First-principles data

crystal	symmetry	case	functional	result	experiment
rhombohedral Lu3Y2AgAu4	#166	-	DFT (r2SCAN)	density 11.94 g/cm³; energy above competing phases 18 meV/atom; cohesive energy 4.58 eV/atom; states at Fermi level 0.48 per eV per atom	-
CeMoO3	R3c	-	r2SCANh	band gap by r2SCANh 2.62 eV	-
Ca3CdCr8O16	Pm	-	r2SCAN+U	net magnetic moment 0.0 μB/atom	-
CsSnCl3	R3c	-	r2SCAN+rVV10	volume 34 Å³/atom	CsSnCl3 (Pm-3m): volume = 33.35 Å³/atom (diffraction)
triclinic Pt2IBr7	#1	-	HSE06+D3	volume 26 Å³/atom	-
Ca2PtRhO6	P21/c	-	DFT (r2SCAN)	density 6.90 g/cm³; energy above competing phases 41 meV/atom; cohesive energy 5.05 eV/atom; states at Fermi level 0.17 per eV per atom	-
tetragonal lithium strontium orthosilicate (Li2SrSiO4)	#121	ion: Li, by: vacancy	the learned potential PET-MAD (on structures that it relaxed and DFT didn't)	migration barrier for Li by vacancies, by a learned potential 0.96 eV; migration barrier for Li by vacancies in all three directions, by a learned potential 1.76 eV	-
cubic ScPd6Bi	#225	-	DFT (r2SCAN)	formation energy -0.5 eV/atom	-
rhombohedral InNbI6	#148	-	hybrid DFT (HSE06)	calculated least direct gap 0.79 eV	-
tetragonal Ca2Mn2PdSb4	#99	-	DFT (r2SCAN)	formation energy -0.7 eV/atom	-
triclinic MnAl3O6	#1	-	r2SCAN+U	shear modulus 125 GPa; Young's modulus 317 GPa	-
monoclinic Mg2(OH)3Br	#11	-	DFT (PBE)	net magnetic moment 0.0 μB/atom	-
orthorhombic NaBaPd	#63	no spin	r2SCAN+rVV10	volume 33 Å³/atom	-
trigonal LaCm3O6	#156	-	DFT (r2SCAN)	largest atomic moment 6.35 μB; magnetisation 0.00 T; lead of parallel spins over the best other order -23 meV per magnetic atom	-
vacancy-ordered double perovskite rubidium hexabromoplatinate	#225	-	DFT (r2SCAN)	calculated least direct gap 1.46 eV	-
monoclinic FeOCl·2H2O	#15	-	r2SCAN+rVV10	net magnetic moment 0.0 μB/atom	-
monoclinic Rb2CuAuBr6	#12	-	HSEsol	volume 32 Å³/atom	-
tetragonal Ca122 (CaFe2As2)	#139	-	r2SCAN+rVV10	volume 18 Å³/atom	-
tetragonal Ti2WCrOs4	#139	-	DFT (r2SCAN)	formation energy -0.3 eV/atom	-
monoclinic MgAlSiN3	#9	-	DFT (r2SCAN)	net magnetic moment 0.0 μB/atom	-
half-Heusler LiMgBi	#216	-	hybrid DFT (HSE06)	calculated least direct gap 0.69 eV	band gap = 0.4 eV (antifluorite type)
LiSr2Si3	Fmmm	-	DFT (PBE)	volume 24 Å³/atom	-
orthorhombic Yb3Ag4	#71	-	DFT (r2SCAN)	density 9.33 g/cm³; energy above competing phases 29 meV/atom; cohesive energy 2.80 eV/atom; states at Fermi level 0.70 per eV per atom	-
NaNiOsO4	P2/c	-	r2SCAN+U	net magnetic moment 0.0 μB/atom	-